Computed values

compound	space group	system	method	remark	result	experiment
epsilon-NTa	No. 189	biaxially strained by +1.6% in the (0001) plane	PET-OMat-S (machine-learned potential)	-	volume 11.8 Å³ per atom	unstrained NTa (P-62m): volume = 11.34 Å³/atom (diffraction)
rhombohedral Bi2Se6Sr3	No. 166	ε_[1-100] = -1.5%, uniaxial	r²SCAN+D3(BJ)	without LO-TO splitting	top optical phonon 206 cm⁻¹	-
tetragonal RhTi2	No. 139	biaxially strained by -1% in the (100) plane	HSE06	-	density of states within about 0.2 eV of the Fermi level 0.319 states/eV per atom; mean Fermi velocity 5.528 10⁵ m/s; energy relative to the unstrained cell 3.348 meV/atom; mean in-plane stress, positive in tension -3.652 GPa	-
Mg5ZnTe6	P-31m	-2% uniaxial strain along [0001]	SG4	without LO-TO splitting	top optical phonon 304 cm⁻¹	-
MgZn4SeTe4	R3m	-	PET-OMat-S (machine-learned potential)	-	shear modulus (Hill average) 18.89 GPa; Young's modulus (Hill average) 49.25 GPa; elastic constant C11 70.76 GPa; elastic constant C12 28.92 GPa; elastic constant C13 23.88 GPa; elastic constant C33 80.90 GPa	-
tetragonal Al3As2P	No. 119	-	SG4	-	hole mass (harmonic mean over directions) 0.267 m_e; shear modulus (Hill average) 40.13 GPa; Young's modulus (Hill average) 102.9 GPa; elastic constant C11 141.0 GPa; elastic constant C12 35.14 GPa	-
hexagonal AlSb	No. 194	biaxially strained by +1% in the (0001) plane	MACE-MPA-0 (machine-learned potential)	-	energy relative to the unstrained cell 0.710 meV/atom; mean in-plane stress, positive in tension 0.476 GPa	-
CsTlTe	P3m1	-	r2SCAN	-	hole mass (harmonic mean over directions) 1.198 m_e	-
monoclinic AlGa2InO6	No. 8	-	HSE06+D3(BJ)	-	theoretical band gap 4.15 eV	-
orthorhombic BrCsF2	No. 58	+1.5% biaxial (010) strain at constant perpendicular cell length	evGW0@r²SCAN	-	theoretical smallest direct gap 8.305 eV	-
white tin (Sn)	-	uniaxial ε_[100] = -3.6%, ε⊥ = 0	PET-OMat-S (machine-learned potential)	without LO-TO splitting	top optical phonon 128 cm⁻¹	Sn (β-Sn, I41/amd): highest zone-centre phonon = 126.6 cm⁻¹ (Γ5 mode, zero-pressure value of fit to pressure data, Raman spectroscopy)
tetragonal CuMg2Pt5	No. 139	-	rMS-RPBEl	-	density of states within about 0.2 eV of the Fermi level 0.587 states/eV per atom	-
monoclinic In2Ir	No. 12	-	vdW-DF2	-	density of states within about 0.2 eV of the Fermi level 0.531 states/eV per atom	-
orthorhombic B3P2Sb	No. 44	-	r2SCAN	-	volume 13.5 Å³ per atom	-
rhombohedral CsLuTe2	No. 166	-	AM05	-	theoretical smallest direct gap 1.929 eV	-
TiPt2Se3Te3	P3m1	-	HSE06+D3(BJ)	-	theoretical band gap 0.00 eV	-
ScGa2AlN4	P-4m2	-1% biaxial strain in the (110) plane	optB88-vdW	-	volume 12.0 Å³ per atom	-
tetragonal CoMo	No. 123	-	LDA	-	density of states within about 0.2 eV of the Fermi level 0.616 states/eV per atom; mean Fermi velocity 5.499 10⁵ m/s	-
hexagonal AuO2Sc	No. 194	-	MS0	-	volume 14.0 Å³ per atom	-
tetragonal AgAlHg2Se4	No. 121	-	PET-OMAD-S (machine-learned potential)	-	lowest optical phonon at the zone centre (negative if imaginary) 21.27 cm⁻¹; mean lattice thermal conductivity at 300 K 0.564 W/(m K); lattice thermal conductivity across the c axis at 300 K 0.599 W/(m K); lattice thermal conductivity along the c axis at 300 K 0.494 W/(m K); mean lattice thermal conductivity at 300 K with a single isotope of each element 0.564 W/(m K)	-
orthorhombic ordered Nb3Mo0.5W1.5	No. 38	-	PBEsol	-	density of states within about 0.4 eV of the Fermi level 0.851 states/eV per atom; shear modulus (Hill average) 71.92 GPa; Young's modulus (Hill average) 195.3 GPa; highest zone-centre vibration of the computed cell 246.3 cm⁻¹; energy of mixing from Nb3Mo2 and Nb3W2 in the I4/mmm structure 0.330 meV/atom; Poisson's ratio (Hill average) 0.358	-
tetragonal Cu2GaRh	No. 123	ε_[110] = +1%, uniaxial	PBEsol	-	volume 12.6 Å³ per atom	-
rhombohedral As4In4SZn	No. 160	-	PET-OMat-S (machine-learned potential)	-	bulk modulus 49 GPa	-
hexagonal Pt	No. 194	-	EAM (force field)	-	volume 15.1 Å³ per atom	Pt (Fm-3m): volume = 15.08 Å³/atom (diffraction)
monoclinic Br2I2MnPb	No. 12	-	PBEsol+SOC	-	net moment 0.83 μB per atom	-
hexagonal GeNiSc	No. 189	-	r²SCAN+rVV10	-	density of states within about 0.2 eV of the Fermi level 0.557 states/eV per atom	-
β-GaN	-	P = 6 GPa	r2SCAN	-	Poisson's ratio (Hill average) 0.280; longitudinal speed of sound in a polycrystal 7.746 km/s; transverse speed of sound in a polycrystal 4.283 km/s; elastic Debye temperature 636.6 K	GaN (P63mc) at ambient pressure: Poisson's ratio = 0.18 (single crystal, 298 K), transverse speed of sound = 4.444 km/s (single crystal, average of measured single-crystal elastic constants); GaN (wurtzite, P63mc) at ambient pressure: longitudinal speed of sound = 8 km/s, Debye temperature = 636 K (0 K, from elastic constants, derived from measured elastic constants)
tetragonal CaRuSn	No. 129	-	PBEsol	-	volume 23.1 Å³ per atom	-
orthorhombic Al2AsInP2	No. 44	-	r2SCAN	-	mean electron mass 0.33 electron masses	-
cubic Ca6OSn2	No. 225	-	SG4	without LO-TO splitting	top optical phonon 314 cm⁻¹	-
orthorhombic CHfNb	No. 31	-	optB86b-vdW	-	volume 15.1 Å³ per atom	-
cubic AlMgNbO6Sr	No. 216	-	GW (G0W0@HSE06)	-	onset of strong absorption (10 per μm) 5.321 eV; reflectance at 589 nm 11.89 %; refractive index at 589 nm 2.053; extinction coefficient at 589 nm 0.000; refractive index at 193 nm 2.227; extinction coefficient at 193 nm 1.894	-